First-principles data

tetragonal LaAgAl3 (I4mm, No. 107), H interstitial (H(i)) by r²SCAN -> binding energy for single-H insertion -0.20 eV, lattice volume expansion due to a single hydrogen interstitial 1.8 Å³, change in total magnetic moment of the cell on adding one H atom 0.00 Bohr magnetons
tetragonal CsLiScIn3 (P4/nmm, No. 129) by r2SCAN+rVV10 -> bulk modulus B 9 GPa
calcite-type indium borate (R-3c, No. 167), H interstitial (H(i)) by the study of a defect in DD-RSH-CAM (with r2SCAN's lattice and size correction) -> DD-RSH-CAM donor ionization energy of interstitial hydrogen (level below EC) 0.91 eV, DD-RSH-CAM acceptor transition level of the defect relative to the valence band maximum 5.42 eV, DD-RSH-CAM energy separation between the deepest defect level and the nearer of the VBM and CBM 0.91 eV, formation energy of interstitial H⁺ with the Fermi level at the valence band maximum (DD-RSH-CAM, H2 gas reference) -3.04 eV
LiY6Mg22 (R3m) by r²SCAN -> crystal density 2.49 g/cc, energy relative to competing phases 22 meV/atom, cohesive energy per atom 2.27 eV atom⁻¹, D(EF) 0.64 per eV per atom
Pd16S7 (I-43m) by r²SCAN -> E_form -0.16 eV atom⁻¹; vs experiment: formation enthalpy -579 kJ/mol (give or take 0.016, at 298 K, by high-temperature mixing calorimetry)
rhombohedral LiB2C2 (R-3m, No. 166) by optB88-vdW -> crystal density 2.08 g/cc, energy relative to competing phases 222 meV/atom, D(EF) 0.26 per eV per atom
(111)-oriented orthorhombic PdRuO4 surface (Cmmm, No. 65) by r²SCAN -> vacuum work function 5.78 eV
cubic Tb6Mg23 (Fm-3m, No. 225) by r²SCAN -> elastic shear modulus 23 GPa, E 58 GPa
AlB2-type ThNi2 by r2SCAN, from the Fermi surface -> average plasma frequency ωp 4.62 eV
hexagonal CaOs2 (P6_3/mmc, No. 194) by r²SCAN -> crystal density 13.19 g/cc, energy relative to competing phases 59 meV/atom, cohesive energy per atom 6.00 eV atom⁻¹, D(EF) 0.81 per eV per atom
tetragonal BaNbSiN (P4/nmm, No. 129) by r²SCAN -> volume 23.3 Å^3/atom
monoclinic NaCa3Mn8O16 (Pm, No. 6) by r2SCAN+U (remark: the magnetic order is undecided) -> highest magnetic moment on any atom 3.39 Bohr magnetons, μ0M 1.21 T, modulus of the electron spin polarization P(EF) 100 %, min(E_non-FM) − EFM 1 meV per magnetic atom
Zn3MoN4 (P-43m) by HSE06 -> volume 12.1 Å^3/atom; vs experiment: Zn3MoN4 (Pmn21): volume 12.33 Å³/atom (295 K, diffraction)
tetragonal BaSc3InON (P4/nmm, No. 129) by r²SCAN -> crystal density 4.91 g/cc, cohesive energy per atom 5.12 eV atom⁻¹, D(EF) 0.374 per eV per atom
trigonal Zr3Pb2N2 (P-3m1, No. 164) by r²SCAN -> magnetic moment 0.00 μB/atom
Cu(HSO4)2 (P21/c) by r2SCAN+U+rVV10 -> bulk modulus B 35 GPa
rhombohedral TiGeF6 (R3, No. 146) by HSE06 -> calculated direct band gap 5.06 eV, calculated Eg^SOC 5.01 eV
(110)-oriented cubic Zr3Ni3Sb4 surface (I-43d, No. 220) by r²SCAN (remark: on (110), nearest to Ni and Zr) -> r2SCAN NH3* dissociation barrier 0.98 eV, energy of the NH3 dissociation transition state with the r2SCAN functional -0.45 eV, dissociative chemisorption energy of NH3 with fragments on neighbouring sites at the r²SCAN level -1.45 eV
trigonal BaSrMg4N4 (P-3m1, No. 164) by HSE06 -> calculated band gap 1.96 eV
monoclinic plutonyl sulfate (PuO2(SO4)) (P2_1/c, No. 14) by r2SCAN+rVV10 -> elastic shear modulus 17 GPa, E 42 GPa
orthorhombic Cd2Si2SbAs3 (P222_1, No. 17) by HSE06 -> calculated band gap 1.19 eV
triclinic ordered Hf0.25Ti0.75O2 (P-1, No. 2) by r2SCAN+rVV10 -> crystal density 6.17 g/cc, energy relative to competing phases 40 meV/atom, cohesive energy per atom 7.15 eV atom⁻¹
hexagonal Mg2Ni12P7 (P-6, No. 174) by r²SCAN -> elastic shear modulus 45 GPa, E 125 GPa
hexagonal CsTi9AlSn2Bi4 (P-6m2, No. 187) by a learned potential, on a structure that the potential relaxed and DFT didn't -> volume after relaxation with a machine-learning interatomic potential instead of DFT 23.57 Å^3/atom, MLFF formation energy E_form of the MLFF-optimised structure without DFT re-optimisation -0.310 eV atom⁻¹, MLP-predicted formation energy with respect to competing phases for a structure relaxed by the MLP only, without DFT 59 meV/atom